Computed values

BaO$_{3}$Ti (Amm2, orthorhombic), uniaxially strained by +3% along [010] by MACE-MPA-0 (machine-learned potential) => volume 13.8 Å³ per atom [expt.: unstrained BaO3Ti (Amm2): volume 12.87 Å³/atom (diffraction)]